DFT results

Calculations on In3AuPt2La3 (space group P-62m) with r2SCAN+rVV10 yield an electronic DOS in a window of about ±0.4 eV centered on the Fermi energy of 0.572 states/eV per atom.

With r2SCAN, we obtain for a Mo substitutional on Sb (Mo_Sb) in permingeatite (Cu3SbSe4) (sublattice concentration 1/4) (remark: doubtful: the average over energy may be far from the value at the Fermi level itself, and can even change the other way) an electronic DOS in a window of about ±0.4 eV centered on the Fermi energy of 0.322 states/eV per atom.

With PBEsol, we obtain for a C substitutional on P (C_P) in Y8As4P3S (space group R-3m) (sublattice concentration 1/6) an electronic DOS in a window of about ±0.4 eV centered on the Fermi energy of 0.149 states/eV per atom.

Calculations on a neutral Sr vacancy (V_Sr) in SCOC (Sr2CuO2Cl2) (space group I4/mmm) (calculated in a cell of 35 atoms) with r2SCAN yield an electronic DOS in a window of about ±0.4 eV centered on the Fermi energy of 0.190 states/eV per atom.

With r2SCAN, we obtain for Pd3Co (space group I4/mmm) an electronic DOS in a window of about ±0.4 eV centered on the Fermi energy of 0.959 states/eV per atom, a spin polarization P close to the Fermi level of -46.10 % and a max. atomic spin moment ms of 2.339 μB. When Pd3Co (alloy, Fm-3m) is measured, the ordered moment is 2 μB (for Co, neutron diffuse scattering).

Calculations on Ge substituting for Si in beta-ZrSi (space group Cmcm) (1 in 12) with optB88-vdW yield an electronic DOS in a window of about ±0.4 eV centered on the Fermi energy of 0.352 states/eV per atom.

With LAK, we obtain for VHf2C3 (space group P-3m1) an electronic DOS in a window of about ±0.4 eV centered on the Fermi energy of 0.306 states/eV per atom.

With rMS-RPBEl, we obtain for delta-Al3Ni2 an electronic DOS in a window of about ±0.4 eV centered on the Fermi energy of 0.283 states/eV per atom.

With BEEF-vdW, we obtain for a neutral Sn vacancy (V_Sn) (site 2 of 3) in Sn8La2Mg (space group P4/mmm) (calculated in a cell of 33 atoms) an electronic DOS in a window of about ±0.4 eV centered on the Fermi energy of 0.577 states/eV per atom.

Calculations on In substituting for Al in Cr4AlB6 (space group Cmmm) (1 in 4) with r2SCAN+rVV10 yield an electronic DOS in a window of about ±0.4 eV centered on the Fermi energy of 0.462 states/eV per atom.

With OFR2, we obtain for a Mn substitutional on Ge (Mn_Ge) in D03 Fe3Ge (sublattice concentration 1/8) an electronic DOS in a window of about ±0.4 eV centered on the Fermi energy of 0.899 states/eV per atom, a spin polarization P close to the Fermi level of -28.38 %, a total magnetization of the cell of 53.02 μB and a max. atomic spin moment ms of 2.515 μB.

With optB88-vdW, we obtain for Ta2N (space group P-31m) an electronic DOS in a window of about ±0.4 eV centered on the Fermi energy of 0.380 states/eV per atom.

Calculations on a neutral C self-interstitial (C_i) in Ti2TaC2Si (space group P-3m1) (calculated in a cell of 48 atoms) with r2SCAN yield an electronic DOS in a window of about ±0.4 eV centered on the Fermi energy of 0.266 states/eV per atom.

Calculations on a Ni substitutional on Mg (Ni_Mg) (site 1 of 2) in Sc9Mg3O2 (space group P-3m1) (sublattice concentration 1/6) with LDA yield an electronic DOS in a window of about ±0.4 eV centered on the Fermi energy of 1.044 states/eV per atom.

With LDA, we obtain for a neutral Mo vacancy (Vac_Mo) in FeMoV6 (space group Pm-3) (calculated in a cell of 32 atoms) an electronic DOS in a window of about ±0.4 eV centered on the Fermi energy of 1.184 states/eV per atom.

Calculations on a neutral Ni vacancy (V_Ni) (12-fold site) in Ni2TiHfSi2 (space group Pmn21) (calculated in a cell of 24 atoms) with SOGGA yield an electronic DOS in a window of about ±0.4 eV centered on the Fermi energy of 0.565 states/eV per atom.

Calculations on an As substitutional on Ge (As_Ge) in SnGeSi6 (space group P3m1) (sublattice concentration 1/4) with PBEsol yield an electronic DOS in a window of about ±0.4 eV centered on the Fermi energy of 0.178 states/eV per atom.

With PBEsol, we obtain for a Si substitutional on Sn (Si_Sn) (site 2 of 3) in Sn3Ge2 (space group F222) (sublattice concentration 1/18) an electronic DOS in a window of about ±0.4 eV centered on the Fermi energy of 0.094 states/eV per atom.

With HSEsol, we obtain for GaPt2Mg (space group I4/mmm) an electronic DOS in a window of about ±0.4 eV centered on the Fermi energy of 0.188 states/eV per atom.

With MVS, we obtain for Hf4Zr3Ti (space group Pmn21) an electronic DOS in a window of about ±0.4 eV centered on the Fermi energy of 0.783 states/eV per atom.

With r2SCAN+rVV10, we obtain for Pb substituting for Bi in Mg4Ag5Bi (space group P4/mmm) (1 in 4) (remark: doubtful) an electronic DOS in a window of about ±0.4 eV centered on the Fermi energy of 0.258 states/eV per atom.

With LDA (VWN), we obtain for C15 Rh2La (space group Fd-3m) (remark: doubtful: the average over energy may be far from the value at the Fermi level itself, and can even change the other way) an electronic DOS in a window of about ±0.4 eV centered on the Fermi energy of 0.764 states/eV per atom.

With PBEsol, we obtain for Hf4CN (space group I41md) an electronic DOS in a window of about ±0.4 eV centered on the Fermi energy of 0.488 states/eV per atom.

Calculations on Al8SiCN4S2 (space group Amm2) with PBEsol yield an electronic DOS in a window of about ±0.4 eV centered on the Fermi energy of 0.131 states/eV per atom and a ΔH_mix relative to Al4CN2S (I-42m) and Al4SiN2S (I-42m) of 27.88 meV per atom.